Calculated properties

revPBE gives Co in Fm-3m a density of states within about 0.2 eV of the Fermi energy of 1.183 states/eV per atom, a Fermi velocity averaged over the Fermi surface of 3.707 10⁵ m/s, a spin polarization P close to the Fermi level of -74.28 %, a Voigt–Reuss–Hill shear modulus of 94.18 GPa, a polycrystalline Young's modulus (Hill) of 245.4 GPa and an elastic stiffness coefficient c11 of 280.6 GPa. Experiment gives Co (Fm-3m) a Young's modulus of 199.7 GPa (β (fcc), 298 K) and a C11 of 225 GPa (298 K). Experiment gives Co (P63/mmc) a shear modulus of 79 GPa.